DFT results

* trigonal In$_2$Ga$_4$As$_3$Sb$_3$ in P31m, no. 157, As-site Sn (SnAs), 1 out of 9: HSE06 computed widest gap in the density of states around E$_F$ 0.301 eV, computed gap between the highest occupied and lowest unoccupied levels 0.000 eV
* monoclinic HfSi$_2$O$_6$ in C2/c, no. 15: GW (G₀W₀@PBEsol) computed widest gap in the density of states around E$_F$ 8.086 eV, computed gap between the highest occupied and lowest unoccupied levels 8.086 eV
* orthorhombic Cs$_2$GeAs$_2$ in Ibam, no. 72, neutral Ge vacancy (VGe), 30-atom supercell: HSE06 computed widest gap in the density of states around E$_F$ 0.501 eV, computed gap between the highest occupied and lowest unoccupied levels 0.048 eV, total spin moment m$_s$ of the cell 4 Bohr magnetons, maximum local spin moment 0.447 Bohr magnetons
* triclinic Ge$_6$S$_3$SeTe$_2$ in P1, no. 1: HSE03 computed widest gap in the density of states around E$_F$ 0.312 eV, computed gap between the highest occupied and lowest unoccupied levels 0.312 eV
* monoclinic ordered HfGe$_{0.5}$Si$_{0.5}$O$_4$ in C2, no. 5: LDA computed widest gap in the density of states around E$_F$ 4.527 eV, computed gap between the highest occupied and lowest unoccupied levels 4.527 eV
* trigonal HfPt$_2$S$_2$Se$_4$ in P3m1, no. 156, S-site Cl (ClS) (next to 3 Hf), 1 out of 8: HSE06+D3(BJ) computed widest gap in the density of states around E$_F$ 0.431 eV, computed gap between the highest occupied and lowest unoccupied levels 0.000 eV
* Ba₂LaRuO₆ in R-3, no. 148: r²SCAN+D3(BJ) (remark: not the ground state) computed widest gap in the density of states around E$_F$ 0.999 eV, computed gap between the highest occupied and lowest unoccupied levels 0.999 eV
* orthorhombic Ba$_2$ScTaO$_6$ in Amm2, no. 38: HSE06 computed widest gap in the density of states around E$_F$ 2.915 eV, computed gap between the highest occupied and lowest unoccupied levels 2.915 eV; vs observed: Ba2ScTaO6 (Fm-3m): band gap = 4.66 eV (powder, diffuse reflectance)
* monoclinic ordered Mg$_{0.8}$Cd$_{0.2}$Te in Cm, no. 8: r²SCAN computed widest gap in the density of states around E$_F$ 2.228 eV, computed gap between the highest occupied and lowest unoccupied levels 2.228 eV
* rhombohedral K$_3$B$_6$O$_{10}$Cl in R3m, no. 160, neutral O vacancy (VO) (site 1 of 3), 60-atom supercell: HSE06 computed widest gap in the density of states around E$_F$ 4.914 eV, computed gap between the highest occupied and lowest unoccupied levels 4.914 eV
* Ba3PtO4 in I4/mmm, neutral Ba vacancy (4-fold site), 32-atom cell: HSE06 computed widest gap in the density of states around E$_F$ 2.175 eV, computed gap between the highest occupied and lowest unoccupied levels 0.362 eV, total spin moment m$_s$ of the cell 2 Bohr magnetons, maximum local spin moment 0.544 Bohr magnetons
* Ag2In2S3Te in C2, As substituting for Te, 12.5% As: BEEF-vdW (remark: doubtful) computed widest gap in the density of states around E$_F$ 0.272 eV
* rhombohedral MgCN$_2$ in R$\bar{3}$m, no. 166, Mg-site Hf (HfMg), 1 out of 16: HSE06 computed widest gap in the density of states around E$_F$ 4.156 eV, computed gap between the highest occupied and lowest unoccupied levels 0.000 eV
* rhombohedral YOCl, O-site F (FO), 1 out of 8: HSE06+D3 computed widest gap in the density of states around E$_F$ 4.310 eV, computed gap between the highest occupied and lowest unoccupied levels 1.520 eV, total spin moment m$_s$ of the cell 1 Bohr magnetons, maximum local spin moment 0.108 Bohr magnetons
* orthorhombic ordered Si$_{0.5}$Ge$_{0.3}$Sn$_{0.2}$ in Imm2, no. 44, neutral Si-on-Ge antisite (SiGe) (site 3 of 3), 30-atom supercell: r²SCAN computed widest gap in the density of states around E$_F$ 0.211 eV, computed gap between the highest occupied and lowest unoccupied levels 0.211 eV
* rhombohedral OsTlCl$_6$ in R$\bar{3}$m, no. 166, neutral Tl vacancy (VTl), 32-atom supercell: PBEsol computed widest gap in the density of states around E$_F$ 0.535 eV, computed gap between the highest occupied and lowest unoccupied levels 0.000 eV